When tetragonal Ba3Mg2 in P4/mmm, No. 123 is calculated with r²SCAN+SOC, the E_form is -0.04 eV per atom.
When orthorhombic Al5AsTe4 in Immm, No. 71 is calculated with DFT (r2SCAN), the E_form is -0.23 eV per atom.
When monoclinic RhNiSi3Ge in Pm, No. 6 is calculated with MACE-MPA-0 (machine-learned potential), the E_form is -0.36 eV per atom.
We ran r²SCAN+D3(BJ) on tetragonal V2Se in P4/nmm, No. 129 and found that its E_form is -0.52 eV per atom.
When tetragonal ZnSe in P42/mnm, No. 136 is calculated with hybrid DFT (HSE06), the E_form is -0.82 eV per atom. When ZnSe (F-43m) is measured, the formation enthalpy is -170 kJ/mol, or -0.881 eV per atom (give or take 0.022, at room temperature, by oxide-melt solution calorimetry).
When Cd3SnPb2As3Sb3 in Cm is calculated with rev-vdW-DF2 (remark: doubtful: it includes the strain energy of another functional's geometry), the E_form is 0.06 eV per atom.
When orthorhombic Y2ScIrGa3Sn2 in Amm2, No. 38 is calculated with DFT (PBEsol), the E_form is -0.74 eV per atom.
When MgZrCo2 in Fm-3m is calculated with DFT (PBEsol), the E_form is -0.18 eV per atom.
When monoclinic La5NO2Se4 in C2/m, No. 12 is calculated with DFT (r2SCAN), the E_form is -2.74 eV per atom.
We ran DFT-LDA on Zn3V2O8 in Cmce (remark: doubtful: it includes the strain energy of another functional's geometry) and found that its E_form is -2.22 eV per atom.
When tetragonal CaRuCuSi2 in I-4m2, No. 119 is calculated with N12 (remark: doubtful: it includes the strain energy of another functional's geometry), the E_form is -0.53 eV per atom.
When hexagonal W5Mo2C7 in P-6m2, No. 187 is calculated with DFT (PBEsol), the E_form is -0.23 eV per atom.
When Nb2Mo7W5 in Pm is calculated with PET-MAD-S 1.6 (machine-learned potential), the E_form is -0.03 eV per atom.
We ran HSE06+D3(BJ) on a sheet of HfTaTi2Se8 in Cm (1 layer) (remark: doubtful: it includes the strain energy of another functional's geometry) and found that its E_form is -1.05 eV per atom.
When cubic MgGa5O8 in F-43m, No. 216 is calculated with DFT (r2SCAN), the E_form is -2.11 eV per atom.
We ran PET-OMat-S+D3(BJ) (machine-learned potential) on Sr3Si2As4 in C2/c and found that its E_form is -0.83 eV per atom.
When hexagonal Y3PdAl5 in P-62m, No. 189 is calculated with SOGGA (remark: doubtful: it includes the strain energy of another functional's geometry), the E_form is -0.66 eV per atom.
We ran PET-OMat-S (machine-learned potential) on AgCd2AlS4 in Ama2 and found that its E_form is -0.65 eV per atom.
When tetragonal YRhAl5 in P4/mmm, No. 123 is calculated with DFT-LDA, the E_form is -0.66 eV per atom.
We ran hybrid DFT (HSE06) on triclinic K2Al2SeS3 in P1, No. 1 and found that its E_form is -1.38 eV per atom.
When InVO4-I is calculated with r²SCAN+D3(BJ)-ATM, the E_form is -2.26 eV per atom.
When Ti3Nb2CN4 in C2/m is calculated with DFT-LDA (remark: doubtful: it includes the strain energy of another functional's geometry), the E_form is -1.68 eV per atom.
When hexagonal HfZrAsP in P-6m2, No. 187 is calculated with MS1 (remark: doubtful: it includes the strain energy of another functional's geometry), the E_form is -1.30 eV per atom.
We ran r²SCAN+D3(BJ)-ATM on hexagonal Na2TaVSe4 in P-6m2, No. 187 (remark: doubtful: it includes the strain energy of another functional's geometry) and found that its E_form is -1.07 eV per atom.
We ran r²SCAN+SOC on trigonal Cd2HgSeTe2 in P3m1, No. 156 and found that its E_form is -0.48 eV per atom.
When TiWO5 in Pmm2 is calculated with DFT (PBEsol), the E_form is -2.47 eV per atom.
When orthorhombic Ir4Pb3Ge in Pmm2, No. 25 is calculated with r²SCAN-L (remark: doubtful: it includes the strain energy of another functional's geometry), the E_form is 0.10 eV per atom.
We ran DFT (PBEsol) on Cd3Hg2Zn2S7 in R3m and found that its E_form is -0.54 eV per atom.
We ran DFT (r2SCAN) on monoclinic In3BiSe in P21/m, No. 11 (remark: doubtful: it includes the strain energy of another functional's geometry) and found that its E_form is -0.22 eV per atom.
When orthorhombic Sc3HfZr2Ru3Ir3 in Imm2, No. 44 is calculated with hybrid DFT (HSE06), the E_form is -1.09 eV per atom.
When orthorhombic KGaH2 in Cmcm, No. 63 is calculated with r²SCAN+D3(BJ)-ATM+SOC (remark: doubtful: it includes the strain energy of another functional's geometry), the E_form is -0.32 eV per atom.
We ran DFT (r2SCAN) on rhombohedral Sc3Pt4In in R-3m, No. 166 and found that its E_form is -1.19 eV per atom.